First-principles data

Q: What does LDA give for LiCo2Zr2 in Immm, No. 71?
A: The atomic volume is 14.6 Å^3/atom.

Task: estimate the r2SCAN result for AgZn2GaS4 in Ama2.
Answer: atomic volume 20.6 Å^3/atom

Q: What does PET-OMat-S (machine-learned potential) give for FeMgLiO3 in Imm2, No. 44?
A: The atomic volume is 9.4 Å^3/atom.

Task: estimate the r²SCANh result for Al2In4Sb3As3 in P-4m2, No. 115.
Answer: calculated Eg^dir 0.680 eV

Q: What does PBEsol give for Cu2SrGeO4 in I-42m, No. 121?
A: The E_f is -1.54 eV/atom.

Task: estimate the PBEsol result for ZnPb2CdO4 in Imm2, No. 44 (at 2.5 GPa).
Answer: electron effective mass 0.22 m_e

Task: estimate the LDA result for ordered KBr0.8I0.2 in C2/m, No. 12 (remark: doubtful: it includes the strain energy of another functional's geometry).
Answer: E_f -1.92 eV/atom

Q: What does PET-OMat-S (machine-learned potential) give for Pd5NbSi in P4/mmm, No. 123?
A: The lowest zone-center optical phonon frequency (negative if imaginary) is 100.7 cm^-1.

Task: estimate the HSE06 result for CuAgCdSiSe2Te2 in C2.
Answer: calculated Eg^dir 1.087 eV

Q: What does HSE06 give for Ni2Pt4CoMnFe4 in P4mm, No. 99 (remark: doubtful: the cell isn't fully relaxed)?
A: The E_f is -0.42 eV/atom.

Task: estimate the PBEsol+D3(BJ) result for bismuth oxyselenide (Bi2O2Se) in I4/mmm, No. 139 (-0.75% uniaxial strain along [100]) (remark: doubtful: the result may have an error that comes from the set-up or the analysis).
Answer: electron effective mass 0.16 m_e
In experiments on unstrained Bi2O2Se (body-centred tetragonal, I4/mmm), the electron mass is 0.14 m_e (single crystal, in the basal plane, 10 K, ARPES).

Q: What does PBEsol+SOC give for Ag4NpO5 in I4/m?
A: The density of states within about 0.2 eV of the Fermi energy is 0.350 states/eV per atom.

Q: What does Hartree-Fock give for TlTiSe2 in C2/c?
A: The maximum atom-resolved spin moment is 1.118 Bohr magnetons.

Task: estimate the LDA result for Pt6HfGe6 in P6/mmm, No. 191 (on the lattice of HfCo6Ge6) (remark: doubtful).
Answer: density of states within about 0.4 eV of the Fermi energy 0.406 states/eV per atom

Task: estimate the optB86b-vdW result for Fe2RuOsP4 in Pm, No. 6.
Answer: net spin moment 0.03 Bohr magnetons per atom

Task: estimate the TM result for Ga7Pt2Sc in I4/mmm, No. 139 (+2.4% biaxial strain in the (110) plane).
Answer: density of states within about 0.2 eV of the Fermi energy 0.277 states/eV per atom

Task: estimate the PBE0 result for Al2SSe2 in I4_1md, No. 109 (-2.4% uniaxial strain along [110]).
Answer: calculated Eg^dir 4.273 eV

Q: What does r2SCAN give for silver aluminum diselenide (AgAlSe2) in Fdd2, No. 43?
A: The unit cell dimension a is 8.481 Å, the lattice parameter b is 8.482 Å, the c is 10.93 Å, the D_calc is 4.947 g/cm3 and the average distance from each atom to its closest neighbor is 2.462 Å.
When AgAlSe2 (chalcopyrite, I-42d) is measured, the density is 5.07 g/cm³ (X-ray).

Q: What does MS-PBEl give for SnGe11 in C222, No. 21?
A: The calculated electronic band gap is 0.00 eV.

Task: estimate the PBEsol result for BiZnSrF in P4/nmm, No. 129 (+1% biaxial strain in the (001) plane).
Answer: atomic volume 22.3 Å^3/atom

Task: estimate the HSE06 result for Ni2PtSi4 in R-3m, No. 166.
Answer: calculated electronic band gap 0.00 eV

Task: estimate the HSE06 result for Ga2BaSe4 in Cccm, No. 66 (+2.25% biaxial strain in the (010) plane).
Answer: calculated Eg^dir 3.082 eV

Task: estimate the r2SCAN result for AuAg7Ca2P4 in Pm, No. 6.
Answer: unit cell dimension a 7.883 Å, lattice parameter b 4.160 Å, c 7.979 Å, D_calc 7.337 g/cm3, average distance from each atom to its closest neighbor 2.604 Å and lattice parameter β (conventional cell) 90.36 deg

Q: What does SCAN+rVV10 give for GaLiC4N4 in P-43m, No. 215?
A: The atomic volume is 20.3 Å^3/atom.